Calculated properties

## TiVSn2S8 (No. 12)
DFT (PBEsol) results
cell parameter a: 12.16 angstrom
unit cell dimension b: 7.428 angstrom
lattice constant c: 6.641 angstrom
calculated density: 3.912 g/cc
avg. NN distance r_NN: 2.416 angstrom
lattice parameter β (conventional cell): 123.0 deg

## NaAgClBr (No. 160), (0001)-plane biaxial strain: +1.5%
DFT (PBEsol) results
cell parameter a: 4.117 angstrom
lattice constant c: 18.75 angstrom
calculated density: 4.456 g/cc
avg. NN distance r_NN: 2.802 angstrom
shortest Na–X distance (X in the first shell): 2.800 angstrom
d_max from Na to its first coordination shell: 2.981 angstrom

## Mo3TlTe3 (No. 176)
DFT (PBEsol) results
cell parameter a: 9.392 angstrom
lattice constant c: 4.560 angstrom
calculated density: 8.342 g/cc
avg. NN distance r_NN: 2.831 angstrom
shortest Mo–X distance (X in the first shell): 2.639 angstrom
d_max from Mo to its first coordination shell: 2.846 angstrom
measured: a = 9.428, c = 4.583 Å

## zirconium chloride (No. 13), -1.5% axial strain in the [010] direction
PBE+D3(BJ) results
cell parameter a: 6.359 angstrom
unit cell dimension b: 7.296 angstrom
lattice constant c: 6.232 angstrom
calculated density: 2.832 g/cc
avg. NN distance r_NN: 2.396 angstrom
shortest Zr–X distance (X in the first shell): 2.325 angstrom
measured: ZrCl4 (P2/c): a = 6.361, b = 7.407, c = 6.256 Å (X-ray diffraction, on the paper's own axes); unstrained ZrCl4 (P2/c): density 2.8 g/cm³ (298 K)